First-principles data

monoclinic Ni5Co6 (#12); EAM (force field); isotropic shear modulus μ (Hill approximation) 72.57 GPa; modulus of elasticity (Hill average) 191.8 GPa; maximum phonon frequency at Γ (simulation cell) 301.2 1/cm; Poisson's ratio (Voigt–Reuss–Hill average) 0.322; polycrystalline longitudinal sound velocity 5.584 km s⁻¹; speed of sound (shear waves, polycrystal) 2.864 km s⁻¹
rhombohedral Ba2Mg3Al (#166), Pb on the Al site (Pb_Al), 1 out of 4; SG4; substitutional energy -0.99 eV
tetragonal ordered Sr0.5Ca0.5CuO2 (#139); DFT (r2SCAN); speed of sound (shear waves, polycrystal) 3.726 km s⁻¹; Debye temperature (elastic) 531.1 K
triclinic CaRhAl11 (#2), neutral native Al interstitial (Al_i), relative to the pure elements, supercell of 26 atoms; r2SCAN-L (remark: doubtful: it includes the strain energy of another functional's geometry); formation enthalpy 2.33 eV
monoclinic BiSeI (#11); rVV10; calculated bandgap energy 1.05 eV; vs measured: BiSeI (Pnma): optical gap = 1.29 eV (roughly, at an unstated temperature, by diffuse reflectance, on a single crystal)
monoclinic Ba3In4Ge2 (#12), (010) face, 7.1 Å thick film; hybrid DFT (HSE06); calculated bandgap energy 0.00 eV
monoclinic Ge5Si (#10); DD-r2SCANH; calculated largest eigenvalue gap in the neighborhood of the Fermi level 0.792 eV; calculated ε(lowest unoccupied) − ε(highest occupied) 0.792 eV
orthorhombic MgPdGa (#62), (100) face, 11.6 Å thick film; HSEsol (remark: doubtful: it includes the strain energy of another functional's geometry); specific surface energy 1.31 J/m^2
rhombohedral Sc3RhPt3 (#148); OFR2 (remark: doubtful: it includes the strain energy of another functional's geometry); E_f -1.12 eV per atom
trigonal V10Si6C (#162); DFT-LDA; D(E) averaged from about 0.4 eV below to about 0.4 eV above EF 0.716 states/eV per atom
zircon-type ZrSiO4, Rh on the Si site (Rh_Si), 1 out of 6; DFT (PBEsol); substitutional energy 9.41 eV
TiCoAl4 (Amm2), (010) surface, 9.8 Å film; DFT (r2SCAN); ⟨dNN⟩ 2.515 Å; slab thickness between the outermost nuclei 8.087 Å; minimum atomic pair distance r_min 2.343 Å
CuPt-ordered GaP0.5As0.5; DFT (PBEsol); calculated bandgap energy 0.94 eV; vs measured: GaP0.5As0.5 (alloy, F-43m): band gap = 2.05 eV
BaHf4S8 (R-3m), neutral Hf vacancy (site 2 of 2), 26-atom cell; rev-vdW-DF2; D(E) averaged from about 0.4 eV below to about 0.4 eV above EF 0.363 states/eV per atom
NaCl-type HfC, Pd on the Hf site (Pd_Hf), 1 out of 16; DFT (PBEsol); substitutional energy 5.43 eV
monoclinic MnPt2Cu6 (#12), (100) face, 10.5 Å thick film; hybrid DFT (HSE06) (remark: not the ground state; doubtful: it includes the strain energy of another functional's geometry); specific surface energy 1.52 J/m^2
tetragonal PtRh2S4 (#141), neutral Pt on the Rh site (Pt_Rh), supercell size: 28 atoms; OFR2; D(E) averaged from about 0.4 eV below to about 0.4 eV above EF 0.524 states/eV per atom
orthorhombic CoSi (#62), (100) face, 7.9 Å thick film; DFT (r2SCAN); specific surface energy 2.78 J/m^2
tetragonal ordered Cs0.5Rb0.5CaAs (#99); hybrid DFT (HSE06); median of the optical transition energies 4.623 eV
monoclinic ordered Ga0.75Al0.25P0.75As0.25 (#6); DFT (r2SCAN); cell parameter a 6.402 Å; b 3.884 Å; c-axis length 6.730 Å
Ti4C3O (R-3m); r2SCAN+rVV10 (remark: doubtful: it includes the strain energy of another functional's geometry); E_f -1.54 eV per atom
triclinic Sb3AsN4O4 (#1); DFT (PBEsol); bulk elastic modulus 23 GPa
ScZrTi2P2 (I4mm), As substituting for P (next to 4 Sc, 4 Ti and 1 Zr), 1 in 10; mBEEF; D(E) averaged from about 0.4 eV below to about 0.4 eV above EF 0.719 states/eV per atom
rock-salt ThN (Fm-3m); hybrid DFT (HSE06); calculated bandgap energy 0.00 eV
roterbärite (CuPdBiSe3), (010) face, 4.0 Å thick film; DFT (r2SCAN); calculated bandgap energy 0.28 eV
hexagonal SrPtSb (#187); hybrid DFT (HSE06); calculated bandgap energy 0.00 eV
trigonal Fe7Ni2 (#164), (0001) face, 7.3 Å thick film; PBEsol+DMFT; maximum dynamically screened moment of a d shell in the paramagnetic state 2.709 Bohr magnetons; max. d-shell μ_inst 2.863 Bohr magnetons
BaSc2Te4 (Cmcm), Cd substituting for Sc, 1 in 8; DFT (PBEsol) (remark: doubtful: it relaxed to a cell whose proportions differ from the given one's by over 8%); substitutional energy 3.00 eV
arsenopyrite-type RhP2; GW (G₀W₀@r2SCAN); onset of the high-absorption region (α ≥ 10/μm) 1.734 eV; reflectance at 589 nm 44.95 %; index of refraction at 589 nm 4.865; Im(ñ) at 589 nm 0.978; index of refraction at 193 nm 1.847; Im(ñ) at 193 nm 2.493
CaBi2ZrO6 (R3), neutral Zr-on-Bi antisite (site 2 of 2), 30-atom cell; hybrid DFT (HSE06); calculated largest eigenvalue gap in the neighborhood of the Fermi level 1.785 eV; calculated ε(lowest unoccupied) − ε(highest occupied) 1.785 eV; net magnetic moment of the simulation cell (spin only) 1 Bohr magnetons
monoclinic TaW2S3Se3 (#8), atomically thin sheet, layer count 1; mBEEF; D(E) averaged from about 0.2 eV below to about 0.2 eV above EF 0.350 states/eV per atom
SrCuAs, (11-20) film, about 8 Å thick (on the ordered crystal's own axes), with Bi for the outermost As; DFT-LDA; work function Φ 3.59 eV